Computed values

At the HSE06 level, ThGeSe (space group I4/mmm) shows a calculated Eg of 0.0 eV.
At the HSE06 level, BrGaO4Sb2 (space group P4/mmm) (lattice parameters set to InSb2O4Br values) shows a calculated Eg of 1.9 eV.
At the r2SCAN level, CdSSeZn (space group P3m1) (biaxial ε∥ = -0.8%, (0001) plane) shows a calculated Eg of 1.6 eV. Measurements on Cd0.5Zn0.5S0.5Se0.5 (wurtzite, P63mc) find a band gap of 2.43 eV (film, 300 K, optical transmission).
According to HSE06, AlBaMg (space group I4/mmm) (ε_[110] = +1%, uniaxial) has a calculated Eg of 0.0 eV.
At the HISS+SOC level, RbKLiRhH6 (space group P3m1) shows a calculated Eg of 5.1 eV.
At the r2SCAN-L level, MgN6 (space group Fddd) (remark: doubtful: it relaxed to a cell whose proportions differ from the given one's by over 8%) shows a calculated Eg of 4.3 eV.
According to HSE06, GeSn3Ta4 (space group Cm) has a calculated Eg of 0.0 eV.
At the HSE06 level, LiTaNb2O8 (space group Cm) shows a calculated Eg of 3.9 eV.